Simulation summary

According to PET-OMAD-S (machine-learned potential), CdZn$_{3}$S$_{3}$Te in P3m1 has an elastic stiffness constant C$_{44}$ of 18.83 GPa, a polycrystalline Poisson's ratio ν (Hill average) of 0.326, a longitudinal wave speed c$_{L}$ in a polycrystal of 4.393 km s⁻¹, a polycrystalline transverse sound velocity of 2.230 km s⁻¹ and a θ$_{D}$ from elastic constants of 262.9 K.

According to SevenNet-0 (machine-learned potential), LiMg$_{2}$Co$_{3}$O$_{8}$ in R3m has an elastic stiffness constant C$_{44}$ of 30.90 GPa, a polycrystalline Poisson's ratio ν (Hill average) of 0.324, a longitudinal wave speed c$_{L}$ in a polycrystal of 5.742 km s⁻¹, a polycrystalline transverse sound velocity of 2.932 km s⁻¹ and a θ$_{D}$ from elastic constants of 454.3 K.

According to r2SCAN, Mg$_{3}$CdZn$_{2}$O$_{6}$ in Pm has a lattice parameter a of 5.698 Å, a lattice parameter b of 3.273 Å, a c lattice constant of 8.053 Å, a mass density of 4.556 g/cm^3, a mean nearest-neighbour (NN) spacing of 1.977 Å and a lattice angle β of the conventional cell of 90.04 degrees.

According to PBEsol, CaIrO3-type Ga$_{2}$O$_{3}$ has an energy relative to the R$\bar{3}$c phase of 246.1 meV per atom.

At the LDA level, InB5N6 in P-62m (remark: doubtful) shows a harmonic mean of the directional hole effective masses of 0.744 m₀.

According to PBE, GeSi3O8 in P2/m has an average volume per atom of 8.5 Å³ per atom.

According to PBEsol, HfZr$_{2}$Nb$_{2}$N$_{5}$ in Immm (biaxially strained by +3% in the (001) plane) has a density of electronic states g(E) within roughly 0.2 eV on either side of the Fermi level of 0.416 states/eV per atom, a strain energy of 29.16 meV per atom and a mean in-plane stress σ$_{∥}$ (positive = tensile) of 13.84 GPa.

At the PBEsol level, Sr$_{2}$MnCoO$_{6}$ in P4/mmm (uniaxial strain ∥ [110]: -2%) shows an average volume per atom of 10.7 Å³ per atom.

At the LDA level, FeCo$_{2}$Ni in P4/mmm shows a density of electronic states g(E) within roughly 0.2 eV on either side of the Fermi level of 0.921 states/eV per atom, a mean carrier speed at the Fermi energy of 2.997 10⁵ m/s, a spin polarisation near the Fermi level of -58.04 % and a largest atomic spin magnetic moment of 2.551 Bohr magnetons.

At the PET-OMAD-S (machine-learned potential) level, GaIn$_{2}$N$_{3}$ in P$\bar{3}$m1 (in the unit cell of AlIn$_{2}$N$_{3}$) shows an elastic stiffness constant C$_{44}$ of 111.6 GPa, a polycrystalline Poisson's ratio ν (Hill average) of 0.276, a longitudinal wave speed c$_{L}$ in a polycrystal of 6.509 km s⁻¹, a polycrystalline transverse sound velocity of 3.624 km s⁻¹ and a θ$_{D}$ from elastic constants of 538.2 K.

At the HSE06@PBE level, high quartz (SiO$_{2}$) (biaxially strained by -1% in the (10$\bar{1}$0) plane) shows a computed direct band gap of 7.780 eV. In experiments on unstrained SiO2 (P42/mnm), the optical gap is 8.75 eV (single crystal, 290 K, optical absorption threshold).

According to PBEsol, T2-phase NaNbO$_{3}$ (biaxially strained by +1% in the (100) plane) (remark: doubtful) has a harmonic mean of the directional hole effective masses of 1.648 m₀.

According to PBE, hexagonal close-packed Ru has a θ$_{D}$ from elastic constants of 557.5 K. As measured, Ru (P63/mmc) has a Debye temperature of 600 K (hexagonal, approximate).

According to SevenNet-0 (machine-learned potential), TiLuAl$_{2}$O$_{6}$ in P4/mmm has an average volume per atom of 9.6 Å³ per atom.

According to PBEsol, BaSc$_{2}$HfO$_{6}$ in I$\bar{4}$2m has a computed direct band gap of 3.376 eV.

According to PBEsol, Fe in Fm$\bar{3}$m has a bulk modulus K of 314 GPa. In the lab, Fe (Im-3m) shows a bulk modulus of 166.9 GPa (single crystal, from literature single-crystal elastic constants).

At the PBE+U level, La2FeCoO6 in P-1 (+4.5% uniaxial strain along [100]) shows a net spin moment of 0.70 μB/atom.

At the PBEsol level, MgCd2HgS4 in P1 (P1 order with 67% unlike pairs) shows a ΔH$_{f}$ of -0.70 eV per atom.

According to PBE, In$_{2}$TeS in R$\bar{3}$m has a lattice parameter a of 4.237 Å, a c lattice constant of 20.78 Å, a mass density of 6.003 g/cm^3 and a mean nearest-neighbour (NN) spacing of 2.950 Å.

According to MACE-MPA-0 (machine-learned potential), SrTi2HfO6 in P4/mmm has a lowest zone-centre optic mode frequency (negative when imaginary) of -179.3 cm⁻¹.

According to HSE06@PBE, a sheet of BiSb3S6 has an electron affinity χ of 4.90 eV.

According to LDA, Na$_{2}$HCl in R$\bar{3}$m (biaxially strained by +1% in the (0001) plane) has a strain energy of 0.578 meV per atom and a mean in-plane stress σ$_{∥}$ (positive = tensile) of 0.530 GPa.

According to PBE0, Mg$_{4}$ZnCdO$_{6}$ in Pm (biaxially strained by -0.5% in the (001) plane) has a computed direct band gap of 4.924 eV.

At the PET-MAD-S 1.6+D3(BJ) (machine-learned potential) level, Bi$_{4}$S$_{3}$Te$_{3}$ in R3m (uniaxial strain ∥ [1$\bar{1}$00]: -1%) shows an average volume per atom of 29.9 Å³ per atom.